Calculated properties

tetragonal ordered Zr₀.₅Ti₀.₅O₂ (No. 119) by PBEsol → unit-cell edge length a 3.880 Å, unit-cell edge length c 10.13 Å, crystallographic density Dx 4.421 g/cm3, average nearest-neighbor distance ⟨dNN⟩ 1.976 Å, shortest interatomic contact 1.961 Å [lab value: Zr0.5Ti0.5O2 (orthorhombic, Pbcn): density = 5.06 g/cm³]
TiNbRu4Al2 (R-3m) by PBE → density of electronic states g(E) within roughly 0.2 eV on either side of the Fermi level 0.550 states/eV per atom
tetragonal GeO₂(001), slab thickness = 5.8 Å by PBE+D3(BJ) → calculated bandgap 2.25 eV [lab value: bulk GeO2 (rutile, P42/mnm): band gap = 4.68 eV (10 K, optical absorption)]
SnHfS3 (Pnma), (010) surface, 7.4 Å film by HSE06 → calculated bandgap 2.23 eV
orthorhombic Ni1 Si1(100) (No. 59), slab thickness = 13.3 Å by r2SCAN+rVV10 → γ_surf 1.88 J m-2
monoclinic Bi1 Sb3 Se3 Te3 (No. 8), neutral Te monovacancy (V_{Te}) (site 3 of 3), supercell of 30 atoms by r2SCAN+D3(BJ) → mean radial displacement of the defect's first coordination shell (positive outward) -0.119 Å, maximum host-atom displacement 0.370 Å
Cs12Bi3Sb (Pm-3m) by PBE → average volume per atom 53.2 A^3/atom
α-Sn (Fd-3m) by PBEsol → density of electronic states g(E) within roughly 0.4 eV on either side of the Fermi level 0.102 states/eV per atom, maximum phonon frequency at Γ (simulation cell) 176.1 cm-1
tetragonal C3 Nb2 Ta1(001) (No. 139), slab thickness = 13.4 Å by MACE-MPA-0 (machine-learned potential) → γ_surf 1.70 J m-2
YCu (Pm-3m) by r2SCAN → average volume per atom 20.8 A^3/atom
rhombohedral C2 Hf1 Nb1(11-20) (No. 166), slab thickness = 6.4 Å by MACE-MPA-0 (machine-learned potential) → γ_surf 2.84 J m-2
NiCu (C2/m), (100) surface, 8.1 Å film by revPBE → magnetic moment 0.15 μB per atom
rutile MgF₂(101), slab thickness = 5.2 Å by HSE06@PBE → ionisation energy 10.27 eV
tetragonal Al2 Ru1(100) (No. 139), slab thickness = 7.9 Å by PBEsol → WF 4.41 eV
tetragonal N3 Ti2 V1(001) (No. 139), slab thickness = 18.8 Å by r2SCAN → density of electronic states g(E) within roughly 0.2 eV on either side of the Fermi level 0.509 states/eV per atom
monoclinic Co1 Se4 V2 (No. 12) by LDA → density of electronic states g(E) within roughly 0.2 eV on either side of the Fermi level 0.733 states/eV per atom
Si(001), d_slab = 12.2 Å, hydrogen termination by PBEsol → ionisation energy 4.94 eV
trigonal Pb6 S1 Se3 Te2 (No. 156), neutral S monovacancy (V_{S}), 48-atom cell, chemical potentials of the pure elements by LDA (remark: doubtful) → ΔEf 2.23 eV
monoclinic ordered GeS₀.₇₅Se₁.₂₅(100) (No. 5), slab thickness = 5.1 Å by PBE → ionisation energy 5.34 eV
rhombohedral C4 Hf1 Nb2 V1(11-20) (No. 160), slab thickness = 7.9 Å by PBEsol → WF 3.88 eV
orthorhombic Au1 Ga1(001) (No. 62), slab thickness = 9.4 Å by PBEsol (remark: doubtful) → density of electronic states g(E) within roughly 0.2 eV on either side of the Fermi level 0.382 states/eV per atom
In3GaSe4 (Pm) by PET-OMat-S+D3(BJ) (machine-learned potential) → average volume per atom 28.1 A^3/atom
hexagonal Ga2 In1 P3(10-10) (No. 186), slab thickness = 3.4 Å by PET-OMAD-S (machine-learned potential) → γ_surf 0.56 J m-2
monoclinic Ge1 Hg4 Se8 Ti1 (No. 5) by r2SCAN → average distance from Ge to its 4 nearest neighbors 2.385 Å, average distance from Ti to its 4 nearest neighbors 2.406 Å
trigonal Hf1 N3 Ti1 V1(11-20) (No. 156), slab thickness = 4.6 Å by PBE (remark: doubtful) → γ_surf 2.47 J m-2
orthorhombic ordered Ba₀.₅Sr₀.₅F₂ (No. 31) by PET-MAD-S 1.6 (machine-learned potential) → bulk modulus K 60 GPa
trigonal Ba2 O9 Sr1 Zr3 (No. 164) by rigid-ion Morse (force field) → shear modulus (VRH average) 102.6 GPa, E_Hill 258.9 GPa, maximum phonon frequency at Γ (simulation cell) 929.5 cm-1, formation energy referenced to the Pm-3m phases of BaZrO₃ and SrZrO₃ 0.520 meV atom⁻¹, Hill-averaged Poisson ratio 0.261, polycrystalline longitudinal sound velocity 7.339 km/s
monoclinic ordered Sn₀.₅Si₃.₅GeC₃ (No. 6) by SevenNet-0 (machine-learned potential) → heat of formation 0.12 eV/atom
Sn3CSi20 (P3m1) by r2SCAN (remark: doubtful: it includes the strain energy of another functional's geometry) → formation energy referenced to the P3m1 phases of SnSi₅ and CSi₅ -12.71 meV atom⁻¹
monoclinic Ba1 O3 Ti1 (No. 6), neutral Ti monovacancy (V_{Ti}), supercell of 30 atoms by r2SCAN (remark: doubtful) → net spin magnetisation per cell 4.001 μB
tetragonal ordered CsCl₀.₂Br₀.₈ (No. 87) by PBEsol → bulk modulus K 13 GPa
3R-MoSSe, freestanding sheet, 2-layer stack by optB86b-vdW (remark: doubtful) → average electron effective mass 0.55 m_0